DFT results

SevenNet-0 (machine-learned potential) predicts that PbRuBa2O6 in P4/mmm (+1.2% uniaxial strain along [100]) has an E_strain of 0.990 meV per atom and an applied uniaxial stress (σ > 0 for tension) of 1.715 GPa.
HSE06@PBE predicts that NbGaCaSrO6 in I-4 has a calculated electronic band gap of 5.57 eV.
PET-MAD-S 1.6 (machine-learned potential) predicts that Cd2Hg2SeSTe2 in Pmm2 (-1.5% biaxial strain in the (010) plane) has an E_strain of 3.191 meV per atom and a mean in-plane stress (negative in compression) of -1.076 GPa.
GFN1-xTB (tight binding) predicts that HfSi5N8 in R-3m has a calculated minimum direct band gap of 1.508 eV.
PET-OMat-S (machine-learned potential) predicts that Fe2Mn in Fmmm has a bulk modulus of 168 GPa.
PBE+D3(BJ) gives WMoSe4 in P-3m1 (-1% uniaxial strain along [11-20]) a volume per atom of 19.7 Å³ per atom.
vdW-DF-cx gives Pb2PH in P3m1 a volume per atom of 23.6 Å³ per atom.
PBE predicts that ZrSiC2 in P3m1 (+3% uniaxial strain along [1-100]) has a volume per atom of 13.7 Å³ per atom.
PBEsol gives In3PAs2 in P3m1 (remark: doubtful) a polycrystalline shear modulus in the Voigt-Reuss-Hill approximation of 25.20 GPa, a Hill Young's modulus EH of 66.13 GPa, a C11 of 96.49 GPa, a C12 of 46.89 GPa, a C13 of 33.57 GPa and a C33 of 106.8 GPa.
PBEsol gives ordered In0.5Al1.5O3 in Cm (-1.6% biaxial strain in the (001) plane) an E_strain of 3.523 meV per atom and a mean in-plane stress (negative in compression) of -3.561 GPa.
PBEsol predicts that BiNaPI in R3m has a lowest optical phonon frequency at Γ (imaginary shown as negative) of 56.21 cm⁻¹.
PBEsol gives Cd4Mg4S5Se3 in R3m a conduction-band effective mass of 0.17 m₀.
LDA gives ZnCdSSe in P3m1 (-2.4% uniaxial strain along [0001]) a calculated electronic band gap of 1.19 eV. Experiment gives Cd0.5Zn0.5S0.5Se0.5 (wurtzite, P63mc) a band gap of 2.43 eV (film, 300 K, optical transmission).
PBEsol gives RuAuGe2 in Pmn21 an E_form of -0.12 eV atom⁻¹.
LDA gives HfTiCN in P4/mmm (+0.5% biaxial strain in the (001) plane) a density of electronic states g(E) within roughly 0.2 eV on either side of the Fermi level of 0.279 states/eV per atom, a ⟨vF⟩ of 6.908 10⁵ m/s, an E_strain of 1.139 meV per atom and a mean in-plane stress (negative in compression) of 3.613 GPa.
LDA gives sulvanite-type copper tantalum telluride a calculated minimum direct band gap of 1.615 eV.